When Li$_2$RuBr$_6$ (space group #148) is calculated with rVV10, the arithmetic mean of the Voigt and Reuss shear moduli is 10.97 GPa, the VRH Young's modulus is 28.14 GPa, the elastic modulus C$_{11}$ is 45.42 GPa, the elastic modulus C$_{12}$ is 15.07 GPa, the elastic modulus C$_{13}$ is 11.30 GPa and the elastic modulus C$_{33}$ is 31.61 GPa.

When Ag2ZnPbS4 (space group I-4) is calculated with HSE06, the average volume per atom is 24 Å^3/atom.

As measured, HfSe2 (1T, P-3m1) has a smallest direct gap of 2.02 eV (reflectivity). We ran LDA on HfSe$_2$ (space group #166) and found that its calculated direct band gap is 1.293 eV.

When LaRu$_2$Zn$_2$C (space group #123) is calculated with r²SCAN-L, the near-Fermi-level density of states (DOS, window half-width ≈ 0.2 eV) is 0.506 states/eV per atom.

When L12 Pd$_3$Au is calculated with optB88-vdW (remark: doubtful), the average electron speed at the Fermi level is 2.426 10⁵ m/s.

When PdCo$_8$ (space group #139) is calculated with r²SCAN, the average volume per atom is 11 Å^3/atom.

We ran PET-MAD-S 1.6+D3(BJ) (machine-learned potential) on Be2F3I (space group Cm) and found that its average volume per atom is 19 Å^3/atom.

We ran HSE06+BSE on KAsF$_6$ (space group #148) and found that its ground-state direct-exciton binding energy is 3.618 eV, its optical gap (lowest bright exciton) is 5.738 eV and its refractive index at 589 nm including excitonic effects is 1.476.

When YPt2Cu3 (space group Imm2) is calculated with HSE06, the near-Fermi-level density of states (DOS, window half-width ≈ 0.2 eV) is 0.188 states/eV per atom.

We ran r²SCAN+D3(BJ) on Hf$_2$PtS$_5$Se (space group #156) (+1% uniaxial strain along [1-100]) (remark: without LO-TO splitting) and found that its maximum zone-center phonon frequency (no LO-TO splitting) is 335 cm-1.

We ran PBEsol on Ti6CoCuRh4 (space group No. 139) and found that its E$_{form}$ is -0.6 eV/atom.

When TiSi2C3 (space group Pmm2) is calculated with HSE03, the calculated direct band gap is 2.091 eV.